Within DFT (PBE), NiCoSi4 (R-3m, rhombohedral) (lattice fixed to that of RuCoSi4) is found to have a D(E) averaged from about 0.2 eV below to about 0.2 eV above E_F of 0.244 states/eV per atom. VTaSi4 (Amm2, orthorhombic) was studied in PET-OMAD-S (machine-learned potential) (remark: without LO-TO splitting), where its top zone-centre optical mode equals 446 1/cm. NbMoN2 (Pmm2) was studied in DFT (PBE), where its volume equals 10.5 Å3/atom. double perovskite Sr2GaTaO6 (Fm-3m, cubic) was studied in DFT (PBEsol) (remark: doubtful), where its hole effective mass m_h* harmonically averaged over directions equals 1.165 m_0. PbSi4C5 (I-4) was studied in DFT (PBEsol), where its average electron effective mass equals 0.34 m_0. Within WC, BiCl3 (P63/m, hexagonal) is found to have an average electron effective mass of 0.72 m_0. MnVNP (Cc) (+0.8% biaxial strain in the (001) plane) was studied in DFT-LDA (remark: doubtful: the average over energy may be far from the value at the Fermi level itself, and can even change the other way), where its D(E) averaged from about 0.4 eV below to about 0.4 eV above E_F equals 0.771 states/eV per atom. Within DFT (PBEsol), MgTi2O4 (Fd-3m, cubic) (10 GPa) is found to have a computed band gap E_g of 0.00 eV. TiRuIrAl (P4mm, tetragonal) ((110) biaxial strain, ε = +1.2%) was studied in DFT (PBE), where its volume equals 14.4 Å3/atom. Within DFT-LDA, Ag3Bi (Pmm2, orthorhombic) is found to have a volume of 19.4 Å3/atom. InSb (+1.2% strain applied along the [111] axis) was studied in DFT (PBEsol), where its volume equals 34.9 Å3/atom. In experiments on unstrained InSb (F-43m), the volume is 34.12 Å³/atom (diffraction). InGaSb2 (P3m1) was studied in DFT (PBE) (remark: doubtful), where its G_H equals 22.50 GPa, its polycrystalline Young's modulus (Hill) equals 56.73 GPa, its elastic stiffness coefficient c11 equals 71.23 GPa, its elastic stiffness coefficient c12 equals 25.99 GPa, its elastic stiffness coefficient c13 equals 18.70 GPa and its elastic stiffness coefficient c33 equals 86.32 GPa. Ga4TeSeS2 (P3m1, trigonal) was studied in PBE+D3(BJ), where its bulk modulus B_0 equals 31 GPa. Within DFT-LDA, half-Heusler TaFeSb (F-43m) (-1.5% uniaxial strain along [110]) (remark: doubtful) is found to have an average electron effective mass of 0.33 m_0. HfNbSi2O8 (I-4m2, tetragonal) was studied in DFT (PBE), where its volume equals 10.9 Å3/atom. Na2GeO3 (Cmc21, orthorhombic) was studied in GW (G₀W₀@PBEsol), where its computed band gap E_g equals 5.63 eV.